First-principles data

Task: estimate the PBE+D3(BJ) result for 1T-tantalum diselenide.
Answer: volume per atom 21.0 Å^3/atom
When TaSe2 (P63/mmc) is measured, the volume is 21.58 Å³/atom (diffraction).

Q: What does LDA give for ScCu<sub>2</sub>InO<sub>4</sub> (C2/m) ((010) plane strained biaxially by -4.5%) (remark: doubtful)?
A: The hole effective mass (harmonic mean over directions) is 1.763 mₑ.